* HfO₄Pb₂ [I4/mmm, tetragonal]: HSE06 volume 15.4 Å^3/atom
* Ga5N2P2As [Imm2], -2% uniaxial strain along [010]: r2SCAN volume 16.5 Å^3/atom
* Ca3Mg2Au2P4 [P-3m1]: MACE-MPA-0+D3(BJ) (machine-learned potential) volume 20.3 Å^3/atom
* cubic Cl₃CsPb [Pm3̄m, cubic], -2% (001) biaxial strain: SCAN volume 34.8 Å^3/atom [measured: unstrained Cl3CsPb (Pm-3m): volume = 35.22 Å³/atom (diffraction)]
* Co₂Ni₃Pt [P3m1, trigonal], -1.2% (0001) biaxial strain: EAM (force field) volume 11.5 Å^3/atom
* CuNiS₃Sb [P2₁2₁2₁, orthorhombic]: PBEsol volume 17.8 Å^3/atom
* IrRu₂Ti₃ [I4/mmm, tetragonal], I4/mmm configuration, 67% heteroatomic pairs: PBEsol volume 14.2 Å^3/atom
* Ni₇PdSi₈ [Cm, monoclinic]: GFN1-xTB (tight binding) (remark: doubtful: it relaxed to a cell whose proportions differ from the given one's by over 8%) volume 14.2 Å^3/atom
* HP1-SiS2 [P21/c]: vdW-DF-C09 volume 22.0 Å^3/atom [measured: SiS2 (I-42d): volume = 21.34 Å³/atom (diffraction)]
* RhFe [I41/amd]: PBEsol volume 12.6 Å^3/atom [measured: RhFe (Pm-3m): volume = 13.41 Å³/atom (diffraction)]
* Al₇CaIr₂ [I4/mmm, tetragonal]: r2SCAN volume 17.8 Å^3/atom
* C4H6N2S2Sn [Pmmn], at 1 GPa: r2SCAN+rVV10+SOC volume 12.7 Å^3/atom [measured: C4H6N2S2Sn (Pmmn) at ambient pressure: volume = 13.92 Å³/atom (174 K, diffraction)]
* Al₅Ga₂P₇ [R3m, rhombohedral]: PET-OMat-S (machine-learned potential) volume 20.9 Å^3/atom
* SrTaBiO6 [P312]: r2SCAN volume 15.4 Å^3/atom
* SSeSn₃Te [C2/m, monoclinic], C2 configuration, 57% heteroatomic pairs: PBEsol (remark: doubtful: it relaxed to a cell whose proportions differ from the given one's by over 8%) volume 26.9 Å^3/atom
* AuTaBr6 [R-3]: r2SCAN volume 29.0 Å^3/atom
* HfZrMo6N8 [Fmmm]: PBEsol volume 10.4 Å^3/atom
* CSi₃Sn₆ [I4̄m2, tetragonal], P = 4 GPa: PBEsol volume 24.3 Å^3/atom
* AlInS₆Si₂ [P312, trigonal]: PBEsol+D3 volume 20.0 Å^3/atom
* CO2-III [Cmce]: rev-vdW-DF2 volume 14.2 Å^3/atom [measured: CO2 (Pa-3): volume = 14.82 Å³/atom (150 K, diffraction)]
* Ge₂H₂S₃ [R3̄, rhombohedral]: rev-vdW-DF2 volume 20.6 Å^3/atom
* MoRe₄Ta₂ [C2/m, monoclinic]: r2SCAN-L volume 15.8 Å^3/atom
* BGa₃N₃P [Cm, monoclinic], P = 3 GPa: PBEsol volume 11.5 Å^3/atom
* thiourea phase I (CH₄N₂S), P = 1 GPa: MACE-MPA-0+D3(BJ) (machine-learned potential) volume 10.1 Å^3/atom
* AgCa₂S₄Sc [P2/m, monoclinic], uniaxial [100] strain of +1.2%: HSE06 volume 21.2 Å^3/atom
* Cr₂GaTa [P4/mmm, tetragonal]: WC volume 13.8 Å^3/atom
* Nb3Mo2Co [Cmmm]: PBEsol volume 15.5 Å^3/atom
* Ga2AlPAs2 [Imm2]: LDA volume 21.6 Å^3/atom
* O₂Si [P2₁/c, monoclinic]: r2SCAN volume 16.0 Å^3/atom [measured: O2Si (P3121): volume = 12.58 Å³/atom (diffraction)]
* FeGeRh₂ [Fm3̄m, cubic]: r2SCAN volume 13.5 Å^3/atom
* BGaN₂ [P3m1, trigonal], +2% (0001) biaxial strain: SCAN volume 9.1 Å^3/atom
* MnP₂W [P6₃/mmc, hexagonal]: PET-OMat-S (machine-learned potential) volume 13.6 Å^3/atom